DFT results

strontium calcium iodide (SrCaI4) [#13]
functional: r²SCAN+rVV10
V/N: 43.2 Å^3/atom

MgO [Fm-3m]
functional: r2SCAN
V/N: 9.2 Å^3/atom
measured: volume 9.33 Å³/atom (298 K, diffraction)

Ni4GeP [Pnma]
functional: r2SCAN
V/N: 11.4 Å^3/atom

Ti3B5O [P-3m1]
functional: r2SCAN
V/N: 9.2 Å^3/atom

CsBaSiTe3 [#12]
functional: r2SCAN
V/N: 46.1 Å^3/atom

gallium phosphide (GaP)
functional: r²SCAN+rVV10
V/N: 20.1 Å^3/atom
measured: volume 20.24 Å³/atom (diffraction)

TbGeSe3 [P21/c]
functional: r²SCAN+D4
V/N: 24.9 Å^3/atom

CuMgBeAlS4 [I-4]
functional: r2SCAN
V/N: 18.3 Å^3/atom

SrCdSiSe4 [#40]
functional: r2SCAN
V/N: 27.7 Å^3/atom

Mg3Zn12GeF32 [#65]
functional: r²SCAN+rVV10
V/N: 11.5 Å^3/atom

Cu12Cd6Si5As2Te11S12 [#1]
functional: r²SCANh
V/N: 23.1 Å^3/atom

olivine-type Ca2SiS4
functional: HSE06
V/N: 24.9 Å^3/atom

LiBaTeF [P4/nmm]
functional: HSE06
V/N: 24.7 Å^3/atom

titanium germanide (Ti2Ge) [#194]
functional: r2SCAN
V/N: 15.6 Å^3/atom

KCa7GaSn6Te7O42 [#143]
functional: r²SCAN+rVV10
V/N: 13.6 Å^3/atom

Mg10Hg2B18O39 [Cm]
functional: r2SCAN
V/N: 9.3 Å^3/atom